First-principles data

| Crystal | Space group | System | Functional | Remark | V/N [Å3/atom] | experiment |
|---|---|---|---|---|---|---|
| TaRuIrRh | Pmmm | - | PET-OMat-S (machine-learned potential) | - | 14.9 | - |
| InCsSe2 | I-4m2 | - | WC | - | 32.2 | - |
| ZnSr2Te2F2 | P-4m2 | +3.6% biaxial strain in the (100) plane | DFT-PBEsol | - | 24.5 | - |
| Cu2IrFe | P4mm | - | PET-OMat-S (machine-learned potential) | not the ground state | 12.3 | - |
| Bi2Au2Rb3Cs | Pm | - | DFT-PBEsol | - | 39.3 | - |
| SnSi9 | R3m | - | GFN1-xTB (tight binding) | - | 22.8 | - |
| Hf3As4 | I-43d | - | PET-OMat-S (machine-learned potential) | - | 19.3 | - |
| NiNb5 | Cmmm | - | DFT-PBEsol | - | 16.3 | NiNb5 (Fd-3m): volume = 16.44 Å³/atom (diffraction) |